First-principles data

Th$_{2}$Au$_{3}$ (space group P4/mbm)
functional: DFT (r2SCAN)
volume: 24.7 Å³/atom

pavonite (AgBi$_{3}$S$_{5}$)
functional: hybrid DFT (HSE06)
computed band gap: 1.16 eV
expt.: band gap = 0.6 eV (polycrystal, 295 K, diffuse reflectance absorption edge)

Zn$_{15}$SiO$_{16}$ (space group Cm)
functional: B3LYP
formation energy: -1.67 eV/atom

Al$_{2}$MoO$_{6}$ (space group P4$_{2}$/mnm)
functional: DFT (r2SCAN)
formation energy: -2.73 eV/atom

AlSb
functional: r²SCAN+rVV10
shear modulus: 32 GPa
Young's modulus: 81 GPa
expt.: shear modulus = 31.9 GPa, Young's modulus = 83 GPa (polycrystal, 298 K)

Re3Fe13 (space group Amm2), (010) surface
functional: DFT (r2SCAN)
surface energy: 2.74 J/m2

Hf$_{5}$NiSn$_{3}$(11-22) (space group P6$_{3}$/mcm), without spin polarization
functional: DFT (r2SCAN)
surface energy: 1.58 J/m2

CaCu2O2 (space group I41/amd), (100) surface
functional: DFT (r2SCAN)
remark: may be polar
surface energy: 0.98 J/m2

SrCu (space group P6$_{3}$/mmc)
functional: DFT (r2SCAN)
density: 4.03 g/cm³
energy above competing phases: -30 meV/atom
cohesive energy: 2.92 eV/atom
states at Fermi level: 0.51 per eV per atom

Mg5Rh6Ge (space group Immm)
functional: DFT (r2SCAN)
bulk modulus: 141 GPa

YBiTe3 (space group R3m), (0001) surface
functional: r²SCAN+rVV10
surface energy: 0.18 J/m2

ZrSnO$_{4}$ (space group Cmmm), Nd at the Zr position ($\mathrm{Nd_{Zr}}$)
functional: r²SCAN, against HSE06's band edges
defect's acceptor level, above the valence-band top: 0.68 eV
defect's deepest level, from the nearer band edge: 0.68 eV

In$_{2}$Te (space group P-3m1), P interstitial ($\mathrm{P_{i}}$)
functional: r²SCAN+rVV10
binding energy of one added P atom: -0.98 eV
volume that one added P atom takes up: 40.0 Å³
change of the cell's net moment with one P atom added: 0.00 μB

α-BeSO$_{4}$
functional: DFT (r2SCAN)
volume: 11.6 Å³/atom
expt.: volume = 11.59 Å³/atom (diffraction)

NaZn$_{2}$GaSe$_{4}$ (space group I-4)
functional: r²SCAN+rVV10
mean surface energy of the equilibrium shape: 0.44 J/m²
share of the equilibrium shape on its main form of face: 71 %
flatness of the equilibrium shape: 1.07
elongation of the equilibrium shape: 1
sphericity of the equilibrium shape: 0.91
formation energy of a 5 nm particle: -0.754 eV per atom

LiBiS$_{2}$ (space group R-3m)
functional: r²SCAN+rVV10
energy of the cheapest swap of two unlike atoms: 0.52 eV

FeAsSe(100) (space group P2$_{1}$/c), without spin polarization
functional: DFT (r2SCAN)
surface energy: 0.96 J/m2

CdZn4Se5 (space group I-4m2)
functional: r²SCAN+rVV10
energy of the cheapest swap of two unlike atoms: 0.01 eV

Ga$_{4}$SnS$_{4}$(111) (space group Pa-3)
functional: DFT (r2SCAN)
surface energy: 0.58 J/m2

Zr$_{6}$O (space group P222$_{1}$)
functional: DFT (r2SCAN)
density: 6.53 g/cm³
energy above competing phases: 20 meV/atom
cohesive energy: 6.14 eV/atom
states at Fermi level: 0.64 per eV per atom

V$_{3}$Cr$_{3}$Ge$_{2}$ (space group R32), without spin polarization
functional: DFT (r2SCAN)
bulk modulus: 226 GPa

Cd$_{2}$GeSiP$_{4}$ (space group I-4), Cr interstitial ($\mathrm{Cr_{i}}$)
functional: the study of a defect (r²SCAN, against HSE06's band edges)
defect's formation energy in mid-gap, under the growth that favours it: 2.34 eV
interstitial's formation energy in mid-gap, from its element: 1.52 eV

rock-salt NbC(100) (space group Fm-3m)
functional: RPBE
adsorption energy of whole H2O in RPBE: -0.24 eV

Ca2Si2AsP3 (space group C2)
functional: hybrid DFT (HSE06)
computed band gap: 1.95 eV

ZrTi$_{4}$N (space group C2/c), dilute limit of Pt doping
functional: DFT (r2SCAN)
heat of solution of Pt: -1.95 eV
heat of solution of Pt at saturation: 0.82 eV
change of volume by one atom of Pt: -9.9 Å³

Sr$_{3}$Ga$_{3}$Ge$_{2}$NbO$_{14}$ (space group P321)
functional: r²SCAN+U ΔSCF, scaled to measurement
estimated energy of Ce³⁺'s lowest 4f-5d absorption: 3.61 eV

Ni5Cu4 (space group I4/mmm)
functional: DFT (r2SCAN)
shear modulus: 77 GPa
Young's modulus: 204 GPa

HfPdGe (space group Pnma)
functional: DFT (r2SCAN)
formation energy: -0.86 eV/atom

Te$_{2}$O$_{5}$ (space group P2$_{1}$)
functional: PBEsol-1/2
excess of the least direct gap over the band gap in PBEsol-1/2: 0.10 eV

Hf$_{2}$S$_{3}$(010) (space group C2/m)
functional: DFT (r2SCAN)
work function: 3.95 eV

Sr2Ga2O5 (space group Pbam)
functional: r²SCAN+rVV10
bulk modulus: 137 GPa

UGaGe$_{2}$ (space group P4/mmm)
functional: DFT (r2SCAN)
mean energy of a set of vacancies: 1.09 eV